GGA-PBEsol run on NaRhF6 in R-3 (remark: without LO-TO splitting) finished: highest Γ-point phonon frequency = 640 cm-1
GGA-PBEsol run on ZnTe (zinc telluride) in F-43m (remark: without LO-TO splitting) finished: highest Γ-point phonon frequency = 181 cm-1; vs observed: highest zone-centre phonon 176.8 cm⁻¹ (inelastic neutron scattering at room temperature)
GGA-PBEsol run on Zr3Co in Cmcm (remark: without LO-TO splitting) finished: highest Γ-point phonon frequency = 220 cm-1
GGA-PBEsol run on K2BaCdBiSb in I212121 (remark: without LO-TO splitting) finished: highest Γ-point phonon frequency = 148 cm-1
r²SCAN run on Ag2SnS2Te in Imm2 (remark: without LO-TO splitting) finished: highest Γ-point phonon frequency = 346 cm-1
r²SCAN run on zinc aluminate spinel in Fd-3m, [111] axis strained by -2.25%, remaining dimensions unchanged (remark: without LO-TO splitting) finished: highest Γ-point phonon frequency = 803 cm-1; vs observed: unstrained ZnAl2O4 (Fd-3m): highest zone-centre phonon 758 cm⁻¹ (single crystal, Raman)
MACE-MPA-0 (machine-learned potential) run on InSbNAs in R3m (remark: without LO-TO splitting) finished: highest Γ-point phonon frequency = 444 cm-1
HISS+SOC run on BeCdPo2 in Pmn21 (remark: without LO-TO splitting) finished: highest Γ-point phonon frequency = 440 cm-1
GGA-PBEsol run on MoCu3Zn2 in P4/mmm (remark: without LO-TO splitting) finished: highest Γ-point phonon frequency = 244 cm-1
HISS run on Y2AgAuTe in P-6m2, at a pressure of 6 GPa (remark: without LO-TO splitting) finished: highest Γ-point phonon frequency = 212 cm-1
PET-MAD-S 1.6 (machine-learned potential) run on ordered Cd0.6Zn0.4Se0.2S0.2Te0.6 in Cm (remark: without LO-TO splitting) finished: highest Γ-point phonon frequency = 277 cm-1
r²SCAN run on CuAgB2S4 in I-4, +2.4% isotropic strain within the (100) plane (remark: without LO-TO splitting) finished: highest Γ-point phonon frequency = 632 cm-1
r²SCAN run on InMg in P4/mmm (remark: without LO-TO splitting) finished: highest Γ-point phonon frequency = 202 cm-1
r2SCAN+rVV10 run on α-germanium(II) selenide in Pnma (remark: without LO-TO splitting) finished: highest Γ-point phonon frequency = 236 cm-1; vs observed: GeSe (gamma, hexagonal layered, P63mc): highest zone-centre phonon 269 cm⁻¹ (Raman spectroscopy)
r²SCAN run on SrRh3Ga2 in P6/mmm (remark: without LO-TO splitting) finished: highest Γ-point phonon frequency = 274 cm-1
r2SCAN+D3(BJ) run on Ti3S2Se4 in P3m1 (remark: without LO-TO splitting) finished: highest Γ-point phonon frequency = 366 cm-1
r²SCAN run on RuCuAl in Cmcm (remark: without LO-TO splitting) finished: highest Γ-point phonon frequency = 399 cm-1
GGA-PBEsol run on In2Ga3BP6 in Pmm2, using the In2Ga3BAs6 cell parameters (remark: without LO-TO splitting) finished: highest Γ-point phonon frequency = 554 cm-1
r²SCAN run on ordered Cs0.5Rb0.5SrAs in P4mm (remark: without LO-TO splitting) finished: highest Γ-point phonon frequency = 156 cm-1
GGA-PBEsol run on GaAl3N2Sb2 in P-4m2 (remark: without LO-TO splitting) finished: highest Γ-point phonon frequency = 661 cm-1
GGA-PBEsol run on HfNbO4 in I41md (remark: without LO-TO splitting) finished: highest Γ-point phonon frequency = 707 cm-1
DFT-LDA run on AgCd2InS4 in I-42m, at a pressure of 6 GPa (remark: without LO-TO splitting) finished: highest Γ-point phonon frequency = 354 cm-1
CHGNet 0.3.0 (machine-learned potential) run on La2Sc3P4As in Imm2 (remark: without LO-TO splitting) finished: highest Γ-point phonon frequency = 256 cm-1
HSE run on NbNi3Al4 in Pm (remark: without LO-TO splitting) finished: highest Γ-point phonon frequency = 424 cm-1
r2SCAN+D3(BJ) run on Bi3S3O2 in I4/mmm, uniaxial [100] strain of +3% (remark: without LO-TO splitting) finished: highest Γ-point phonon frequency = 528 cm-1
r2SCAN+D3(BJ) run on ordered ZrS0.5Se1.5 in Pm (remark: without LO-TO splitting) finished: highest Γ-point phonon frequency = 306 cm-1
GGA-PBEsol run on Sr2CaPbTe4 in P2/m (remark: without LO-TO splitting) finished: highest Γ-point phonon frequency = 175 cm-1
r²SCAN run on CaAuLi in Imm2, at a pressure of 1.5 GPa (remark: without LO-TO splitting) finished: highest Γ-point phonon frequency = 381 cm-1
PET-OMat-S (machine-learned potential) run on AgHg2Cu3 in P-3m1 (remark: without LO-TO splitting) finished: highest Γ-point phonon frequency = 151 cm-1
GGA-PBEsol run on Ga3BNAs3 in Cm (remark: without LO-TO splitting) finished: highest Γ-point phonon frequency = 814 cm-1
PET-OMAD-S (machine-learned potential) run on Lu5C in R-3m (remark: without LO-TO splitting) finished: highest Γ-point phonon frequency = 438 cm-1
optB86b-vdW run on TeSe2 in C2/m (remark: doubtful: it relaxed to a cell whose proportions differ from the given one's by over 8%; without LO-TO splitting) finished: highest Γ-point phonon frequency = 171 cm-1